{"formula": "RbCuWO4", "sg": "I-4", "case": "+3% biaxial strain in the (001) plane, other dimensions held", "xc": "PBEsol", "calculated min. direct gap [eV]": 1.965}
{"formula": "InAgRuMg", "sg": "#111", "xc": "MACE-MPA-0 (machine-learned potential)", "elastic stiffness coefficient c44 [GPa]": 62.18, "Poisson's ratio (Voigt–Reuss–Hill average)": 0.322, "longitudinal wave speed c_L in a polycrystal [km s⁻¹]": 4.342, "transverse sound velocity v_t of the polycrystalline aggregate [km s⁻¹]": 2.225, "Debye temperature from elastic constants [K]": 286.6}
{"formula": "NiCo3MoSi7", "sg": "#25", "xc": "optPBE-vdW", "DOS near E_F (about ±0.4 eV) [states/eV per atom]": 0.324}
{"formula": "Al2GaB2Sb5", "sg": "#160", "case": "pressure: 2 GPa", "xc": "HSE06", "calculated E_g [eV]": 0.22}
{"formula": "Co3RhZr4", "sg": "#123", "xc": "MACE-MPA-0 (machine-learned potential)", "remark": "without LO-TO splitting", "top zone-centre optical mode [cm-1]": 196}
{"formula": "CdGaSbTe", "sg": "R3m", "xc": "r²SCAN", "V/N [A^3/atom]": 31.9}
{"formula": "C20H18F2N2O4", "sg": "#2", "xc": "PET-OMat-S+D3(BJ) (machine-learned potential)", "remark": "without LO-TO splitting", "top zone-centre optical mode [cm-1]": 3165}
{"formula": "Ga3Co12Ir", "sg": "#123", "xc": "PBEsol", "formation enthalpy [eV/atom]": -0.04}
{"formula": "Cu2Cs3Cl3IBr", "sg": "#119", "xc": "SCAN+rVV10", "remark": "doubtful: it includes the strain energy of another functional's geometry", "formation enthalpy [eV/atom]": -1.48}
{"formula": "BiIn4S3", "sg": "#139", "case": "pressure: 3 GPa", "xc": "PBEsol", "DOS near E_F (about ±0.2 eV) [states/eV per atom]": 0.353}
{"formula": "Zn3Hg2Te5", "sg": "#160", "xc": "r²SCAN", "formation enthalpy [eV/atom]": -0.40}
{"formula": "Bi2SnCd", "sg": "#123", "xc": "HSE06", "calculated E_g [eV]": 0.00}
{"formula": "Nb2PdO6", "sg": "#12", "xc": "PBEsol", "formation enthalpy [eV/atom]": -2.08}
{"formula": "Ni2TaB4", "sg": "#71", "xc": "r²SCAN", "V/N [A^3/atom]": 8.6}
{"formula": "SbGaO2Se", "sg": "P4mm", "case": "+1.5% biaxial strain in the (001) plane, other dimensions held", "xc": "HSE06", "calculated E_g [eV]": 1.45}
{"formula": "scheelite-type scandium vanadate", "sg": "#88", "case": "-1.6% [110] uniaxial strain", "xc": "PET-OMat-S (machine-learned potential)", "energy difference ΔE with respect to the unstrained lattice [meV/atom]": 0.332, "axial stress under uniaxial loading (tensile positive) [GPa]": -0.623}
{"formula": "SnPb5S3Te3", "sg": "#156", "case": "-2.4% [0001] uniaxial strain", "xc": "r²SCAN", "harmonic average of the effective mass of holes over crystal directions [mₑ]": 0.127, "energy difference ΔE with respect to the unstrained lattice [meV/atom]": 2.515, "axial stress under uniaxial loading (tensile positive) [GPa]": -1.083}
{"formula": "BaPdP", "sg": "P63/mmc", "xc": "r²SCAN", "formation enthalpy [eV/atom]": -1.08}
{"formula": "Ga3Nb2Ti", "sg": "#65", "xc": "HSE06", "Debye temperature from elastic constants [K]": 386.5}
{"formula": "Ti2FeSi2", "sg": "#12", "case": "-3% (001) biaxial strain, out-of-plane dimension fixed", "xc": "PBEsol", "reflectance R at λ = 589 nm [%]": 51.76, "refractive index at 589 nm": 3.107, "optical constant k at λ = 589 nm": 2.982, "refractive index at 193 nm": 2.047, "optical constant k at λ = 193 nm": 2.023}
{"formula": "Al2CrNb3B2", "sg": "#156", "xc": "RPA@r2SCAN", "formation enthalpy [eV/atom]": -0.36}
{"formula": "rutile magnesium fluoride", "xc": "LDA", "V/N [A^3/atom]": 10.7, "experimental value": "volume = 10.87 Å³/atom (diffraction)"}
{"formula": "Mo2OsTe4", "sg": "P-1", "xc": "PBEsol", "calculated min. direct gap [eV]": 0.462}
{"formula": "GaCo2Ir2Mn2Si", "sg": "#115", "xc": "LDA", "V/N [A^3/atom]": 12.0}